When hcp Au (-1% uniaxial strain along [11-20]) is calculated with HSE12s (remark: doubtful: the k-mesh, or the interpolation on it, may be too coarse), the E_strain is -0.519 meV/atom and the σ_uniaxial (tensile > 0) is 0.533 GPa.
We ran DFT-LDA on high-temperature hexagonal BaAl2O4 and found that its V/N is 14.4 A^3/atom. Experimentally, BaAl2O4 (P6322) has a volume of 14.82 Å³/atom (diffraction).
When ordered Mg0.6Hg0.4Te (R3m, No. 160) (at 2 GPa) is calculated with HSE06 hybrid DFT, the V/N is 32.8 A^3/atom.
We ran optB86b-vdW on NbPdCu4 (F-43m, No. 216) and found that its V/N is 13.1 A^3/atom.
We ran r2SCAN meta-GGA on Li7TaO6 (R3) (-2.4% uniaxial strain along [0001]) and found that its softest optical mode frequency at q = 0 (negative if unstable) is 183.5 cm⁻¹, its average ε∞ is 3.239, its zero-frequency electronic refractive index (directional average) is 1.800 and its ne − no is 0.020.
We ran DFT (PBEsol) on Ta4CuNi2 (Cmmm, No. 65) (remark: without LO-TO splitting) and found that its highest Γ-point phonon frequency is 327 cm⁻¹.
We ran DFT (PBEsol) on SrCdIn2Sn (I4mm, No. 107) and found that its V/N is 28.1 A^3/atom.
When Pd3Te2 (R32, No. 155) is calculated with r2SCAN meta-GGA, the lattice parameter a is 6.798 Å, the unit cell dimension c is 8.065 Å, the ρ_calc is 8.866 g/cm^3, the avg. NN distance rNN is 2.682 Å and the average nearest-neighbor distance around Te (CN = 6) is 2.684 Å. Experiment gives Pd3Te2 (Rh3Te2 type, Cmcm) a density of 9.87 g/cm³ (X-ray density, X-ray diffraction).